Computed values

## Nb5C2N3 [R-3m]
GGA-PBEsol results
V/N: 10.7 Å^3/atom

## CaCr2P2O10 [Fddd]
PBE+U results
V/N: 11.2 Å^3/atom

## GeBi$_2$Te$_4$ [I$\bar{4}$m2]
DFT-LDA results
V/N: 32.1 Å^3/atom
experimental value: GeBi2Te4 (R-3m): volume 29.61 Å³/atom (diffraction)

## MgZnO2 [P3m1], +1% uniaxial strain along [0001]
GGA-PBE results
V/N: 12.4 Å^3/atom